Calculated properties

Formula & Symmetry & Functional & Result & measured \\
\hline
tungsten mononitride & Pnma, #62 & r²SCAN & cell volume per atom 10.2 Å3/atom & WN (P-6m2): volume = 10.23 Å³/atom (diffraction) \\
scandium hafnium zirconium nitride ScHf$_3$Zr$_4$N$_8$ & R$\bar{3}$m, #166 & r²SCAN & mean atoms-in-molecules (AIM) basin volume for Sc 8.7 Å3; mean atoms-in-molecules (AIM) basin volume for Hf 10.9 Å3; mean atoms-in-molecules (AIM) basin volume for Zr 11.7 Å3; mean atoms-in-molecules (AIM) basin volume for N 12.6 Å3 & - \\
Sr$_6$N$_3$I$_2$Cl & P$\bar{3}$m1, #164 & r²SCAN+rVV10 & modulus of elasticity in shear 31.3 GPa; Young's modulus 77.9 GPa; Poisson's ratio σ 0.24; density ρ 4.69 g/cm^3; K 50.6 GPa; universal anisotropy index (5G_V/G$_R$ + K$_V$/K$_R$ − 6) 0.21 & - \\
PbIn2I6 & R3 & r²SCAN+rVV10 & distance between the nearest indium and iodine atoms 2.90 angstrom; distance between the nearest lead and iodine atoms 3.19 angstrom & - \\